At the PBEsol level, CSi7 (space group P-4m2) (remark: without LO-TO splitting) shows a top zone-centre optical mode of 568 1/cm. In the lab, Sr2TiO4 (I4/mmm) shows a highest zone-centre phonon of 578 cm⁻¹ (powder, Raman). According to PBEsol, Ruddlesden-Popper Sr2TiO4 (space group I4/mmm) (remark: without LO-TO splitting) has a top zone-centre optical mode of 557 1/cm. As measured, CaC2 (I4/mmm) has a highest zone-centre phonon of 1860 cm⁻¹ (powder). At the PBEsol level, calcium dicarbide (space group I4/mmm, #139) (remark: without LO-TO splitting) shows a top zone-centre optical mode of 1862 1/cm. At the PET-OMat-S (machine-learned potential) level, InTiAlP3 (space group P3m1, #156) (remark: without LO-TO splitting) shows a top zone-centre optical mode of 393 1/cm. As measured, PtO2 (α, P-3m1) has a highest zone-centre phonon of 560 cm⁻¹ (Eg, highest of Raman-active modes only, Raman scattering). According to PBEsol, rutile PtO2 (space group P42/mnm) (remark: without LO-TO splitting) has a top zone-centre optical mode of 738 1/cm. When AlP (F-43m) is measured, the zone-centre TO phonon is 54.5 meV, or 440 cm⁻¹ (zincblende). According to PBEsol, zinc-blende AlP (space group F-43m) (remark: without LO-TO splitting) has a top zone-centre optical mode of 435 1/cm. Experimentally, unstrained GeTe (rhombohedral ferroelectric, R3m) has a highest zone-centre phonon of 127 cm⁻¹ (Raman scattering). According to PET-OMAD-S (machine-learned potential), rhombohedral germanium(II) telluride (biaxially strained by -3% in the (0001) plane) (remark: without LO-TO splitting) has a top zone-centre optical mode of 120 1/cm. According to RPBE, ordered In0.5Al0.5P (space group P3m1, #156) (remark: without LO-TO splitting) has a top zone-centre optical mode of 395 1/cm. At the PET-OMAD-S (machine-learned potential) level, MgCu2 (space group Fd-3m, #227) (remark: without LO-TO splitting) shows a top zone-centre optical mode of 306 1/cm. When Si0.5Ge0.5 (diamond-type random alloy, Fd-3m) is measured, the highest zone-centre phonon is 490 cm⁻¹ (film, 300 K, Raman scattering). At the PBE level, zinc-blende SiGe (space group F-43m) (remark: without LO-TO splitting) shows a top zone-centre optical mode of 401 1/cm. At the r2SCAN level, Hf2TaC2N (space group P3m1, #156) (remark: without LO-TO splitting) shows a top zone-centre optical mode of 622 1/cm. According to PET-OMAD-S (machine-learned potential), beta′-MgAg (remark: without LO-TO splitting) has a top zone-centre optical mode of 210 1/cm.